Computed values

According to PBEsol+D3, trigonal CdHgTe2 in P3m1 (uniaxially strained by -1% along [11-20]) (remark: without LO-TO splitting) has a highest optical phonon frequency at Γ of 162 cm⁻¹. Experiment gives GaPO4 (P3121) a volume of 12.74 Å³/atom (293 K, diffraction). At the SevenNet-l3i5+D3(BJ) (machine-learned potential) level, GaPO4 in I-4 shows a volume per atom of 14.7 A^3/atom. According to r²SCAN, löllingite-type RuAs2 (biaxially strained by +3% in the (001) plane) has a harmonic mean of the directional hole effective masses of 1.023 m_0, an E_strain of 36.66 meV atom⁻¹ and a mean in-plane stress σ_∥ (positive = tensile) of 10.91 GPa. In experiments on unstrained Se (P3221), the smallest direct gap is 1.95 eV (at an unstated temperature). According to PBE+D3(BJ), Se in P3121 (+3% shear strain between [11-20] and [1-100]) has a computed minimum direct band gap of 0.466 eV. According to GGA-PBE, tetragonal HfNbC2 in P4/mmm has a bulk elastic modulus of 271 GPa. At the GGA-PBEsol level, a sheet of HfSnSeS3 shows a work function Φ of 6.18 eV. At the HSE06@PBE level, a sheet of PtS2 shows a computed energy band gap of 2.68 eV. According to GGA-PBEsol, orthorhombic W10GeSi5 in Fmm2 has a cell length a of 4.939 Å, a unit-cell parameter b of 13.60 Å, a unit cell dimension c of 13.65 Å, a D_calc of 14.86 g/cm^3, a mean nearest-neighbour distance of 2.509 Å and a shortest Si–neighbor distance in the first coordination shell of 2.470 Å. Measurements on HfSiO4 (hafnon, I41/amd) find a density of 6.97 g/cm³ (calculated from X-ray cell, synthetic). According to r²SCAN, orthorhombic HfSiO4 in Fmmm has a D_calc of 3.207 g/cm^3, a mean nearest-neighbour distance of 1.716 Å, a cell length a of 5.548 Å, a unit-cell parameter b of 13.48 Å, a unit cell dimension c of 14.99 Å and an avg. NN distance at the Hf site (4 neighbors) of 1.921 Å. At the GGA-PBE level, trigonal Zn2SSe in P3m1 (P3m1 chemical order, 12% hetero-pairs) shows a total energy with respect to the P63mc-ordered phase of -0.444 meV atom⁻¹. At the DFT-LDA level, tetragonal Tl2ClBr in P4/mmm shows an elastic stiffness c13 of 11.03 GPa, an elastic stiffness c33 of 76.96 GPa and an elastic stiffness c44 of 3.08 GPa. In experiments on unstrained MgO (Fm-3m), the band gap is 7.6 eV. According to GW (G0W0 from PBE), MgO (uniaxially strained by -1.5% along [111]) has a computed energy band gap of 6.87 eV.